In the lab, KFeO2 (Pbca) shows a formation enthalpy of -691 kJ/mol (298 K, thermochemical tables). We ran r2SCAN+U on potassium ferrite (space group No. 62) and found that its ΔHf is -1.78 eV/atom.

In experiments on K2WCl6 (Fm-3m), the formation enthalpy is -1380 kJ/mol (single crystal, 298 K). When potassium hexachlorotungstate(IV) (space group No. 139) is calculated with r2SCAN+U+rVV10, the ΔHf is -1.65 eV/atom.

When H₂I₂O₃Pb₃ (space group No. 12) is calculated with DFT (r2SCAN), the ΔHf is -1.08 eV/atom.

We ran DFT (r2SCAN) on Li4IrO4 (space group Cm) and found that its ΔHf is -1.52 eV/atom.

We ran DFT (r2SCAN) on Zr5OsC3 (space group P4/mmm) and found that its ΔHf is -0.82 eV/atom.

We ran DFT (PBE) on GePtZr (space group No. 62) and found that its ΔHf is -0.99 eV/atom.

When BBeCr (space group No. 189) is calculated with DFT (PBE), the ΔHf is -0.37 eV/atom.

We ran DFT (r2SCAN) on ordered Cs₁.₅Rb₀.₅O (space group No. 6) and found that its ΔHf is -1.05 eV/atom.